First-principles data

Task: estimate the HSE06 result for Zn3Be2Te4Se in C2.
Answer: cell volume per atom 24.9 A^3/atom

Q: What does r²SCAN give for TmNi2P2 (thulium nickel phosphide) in Pnma?
A: The cell volume per atom is 14.8 A^3/atom.

Task: estimate the r²SCAN result for PdGe2Te2Se2 in R-3m.
Answer: cell volume per atom 25.3 A^3/atom

Q: What does r2SCAN+rVV10 give for ArTl2ThN2 in R-3m?
A: The cell volume per atom is 24.9 A^3/atom.

Q: What does r²SCAN give for Cs2ZnF4 (cesium zinc fluoride) in I4/mmm?
A: The cell volume per atom is 18.9 A^3/atom.

When Au2ZrIn (Fm-3m) is measured, the volume is 19.05 Å³/atom (diffraction).
Q: What does r2SCAN+rVV10 give for Heusler Au2ZrIn?
A: The cell volume per atom is 19.1 A^3/atom.

Q: What does r²SCAN give for CaAgSi in Imm2?
A: The cell volume per atom is 20.5 A^3/atom.

Task: estimate the r2SCAN+D4 result for ZrBrCl in P-3m1.
Answer: cell volume per atom 23.6 A^3/atom

Q: What does r²SCAN give for intermetallic LuHfCo2 in Fm-3m?
A: The cell volume per atom is 16.6 A^3/atom.

Experimentally, MgBe2N2 (P-3m1) has a volume of 7.70 Å³/atom (diffraction).
Task: estimate the r²SCAN result for MgBe2N2 (magnesium beryllium nitride) in P-3m1.
Answer: cell volume per atom 7.6 A^3/atom

Q: What does r2SCAN+rVV10 give for CaAs2O6 in P-31m?
A: The cell volume per atom is 11.4 A^3/atom.

Task: estimate the r²SCAN result for NdMg2Ru in Cmcm.
Answer: cell volume per atom 22.2 A^3/atom

Q: What does r²SCAN give for NaCu4Sb2 (sodium copper antimonide) in R-3m?
A: The cell volume per atom is 18.9 A^3/atom.

Q: What does vdW-DF-cx give for Hf2IBr6 in P-1?
A: The cell volume per atom is 32.1 A^3/atom.

Q: What does r²SCAN give for LiBe3AlO5 (lithium beryllium aluminum oxide) in P3m1?
A: The cell volume per atom is 7.3 A^3/atom.

Q: What does vdW-DF3-opt2 give for La2PI2 in P-3m1?
A: The cell volume per atom is 34.6 A^3/atom.

Task: estimate the r²SCAN result for ZrTiAs (zirconium titanium arsenide) in I4/mmm.
Answer: cell volume per atom 17.7 A^3/atom

Task: estimate the r2SCAN+rVV10 result for Sr8(CN2)Te7 in R-3m.
Answer: cell volume per atom 32.5 A^3/atom

Q: What does r²SCAN give for LiMgAlF6 (lithium magnesium aluminum fluoride) in R3?
A: The cell volume per atom is 10.9 A^3/atom.

Q: What does r²SCAN give for Bi2ScReO8 in P-1?
A: The cell volume per atom is 15.1 A^3/atom.

Task: estimate the r²SCAN result for Ba3GeO5 in P4/ncc.
Answer: cell volume per atom 17.5 A^3/atom

Task: estimate the r2SCAN+rVV10 result for CsRbH2 in P4/mmm.
Answer: cell volume per atom 24.4 A^3/atom

In experiments on Ca2AuN (Cmcm), the volume is 19.89 Å³/atom (diffraction).
Q: What does PBE give for Ca2AuN (calcium gold nitride) in Cmcm?
A: The cell volume per atom is 20.1 A^3/atom.

Q: What does optB86b-vdW give for AcCBr in C2/m?
A: The cell volume per atom is 27.3 A^3/atom.

Task: estimate the r²SCAN result for TiCuHg2 in I-4m2.
Answer: cell volume per atom 17.5 A^3/atom

Q: What does r2SCAN+rVV10 give for Ta2SiO7 in C2?
A: The cell volume per atom is 12.0 A^3/atom.

Task: estimate the HSE06+D3 result for TaOCl2 in C2/m.
Answer: cell volume per atom 19.4 A^3/atom

Task: estimate the r²SCAN result for intermetallic Mg4Rh3PtAl in I4mm.
Answer: cell volume per atom 15.2 A^3/atom

Task: estimate the r²SCAN result for Pd4S (palladium sulfide) in P-42_1c.
Answer: cell volume per atom 14.9 A^3/atom

Task: estimate the r2SCAN+rVV10 result for Ra2CaF6 (radium calcium fluoride) in P-3.
Answer: cell volume per atom 17.1 A^3/atom

Q: What does r²SCAN give for NbCoAs (niobium cobalt arsenide) in Pnma?
A: The cell volume per atom is 13.9 A^3/atom.

Q: What does r²SCAN give for LuYTi4Si2 (lutetium yttrium titanium silicide) in Amm2?
A: The cell volume per atom is 19.4 A^3/atom.